DFT results

Ta (space group Fm-3m); r2SCAN; volume 18.7 Å³ per atom [experiment: Ta (P-421m): volume = 18.41 Å³/atom (diffraction)]
delta-AuSn (space group P63/mmc), at 4 GPa; revTPSS; volume 21.6 Å³ per atom [experiment: AuSn (P63/mmc) at ambient pressure: volume = 22.35 Å³/atom (diffraction)]
Ga6AlP7 (space group R3m, No. 160); GFN1-xTB (tight binding); volume 22.3 Å³ per atom
BAlNP (space group P3m1, No. 156); PBEsol; volume 11.4 Å³ per atom
PtCu3Al8 (space group C222, No. 21), -1% isotropic strain within the (100) plane; PET-OMAD-S (machine-learned potential); volume 14.7 Å³ per atom
EuZrPd4As2 (space group R-3m, No. 166), at 2 GPa; PBEsol; volume 17.5 Å³ per atom
Li2PbHfSe4 (space group Pmm2), at 2 GPa; MACE-MPA-0 (machine-learned potential); volume 23.0 Å³ per atom
zinc metasilicate (ZnSiO3) (space group Ibam, No. 72); PBEsol; volume 14.2 Å³ per atom [experiment: ZnSiO3 (C2/c): volume = 11.05 Å³/atom (diffraction)]
SiSn (space group F-43m, No. 216); rev-vdW-DF2; volume 28.1 Å³ per atom
Cd2HgSeTe2 (space group P3m1, No. 156), +0.75% isotropic strain within the (0001) plane; r2SCAN; volume 33.6 Å³ per atom
Cd2ZnTe3 (space group I-4m2, No. 119), -1% isotropic strain within the (001) plane; Stillinger-Weber (force field); volume 31.7 Å³ per atom
wurtzite InN (space group P63mc), +0.5% biaxial strain in the (11-20) plane; GFN1-xTB (tight binding); volume 17.5 Å³ per atom [experiment: unstrained InN (P63mc): volume = 15.39 Å³/atom (diffraction)]
Sc2InGaN4 (space group Pmm2, No. 25), -0.5% isotropic strain within the (001) plane; PBE; volume 11.5 Å³ per atom
wurtzite cadmium(II) selenide; rSCAN; volume 28.7 Å³ per atom [experiment: volume = 28.05 Å³/atom (diffraction)]
6H-carborundum, initialized in the P63mc phase; PBEsol; volume 10.3 Å³ per atom [experiment: volume = 10.36 Å³/atom (6-layer polytype, diffraction)]
InBAsP (space group Pmm2, No. 25); PBE; volume 19.8 Å³ per atom